How well do first-principles methods describe C22H32S4 (P-1)?

Volume. Calculations give 8.794 Å³/atom with r²SCAN+D3(BJ), 8.763 Å³/atom with rVV10, 8.73 Å³/atom with r²SCAN+rVV10 and 8.913 Å³/atom with r²SCAN+D3(BJ)-ATM. Measurements give 9.39 Å³/atom (293 K, diffraction).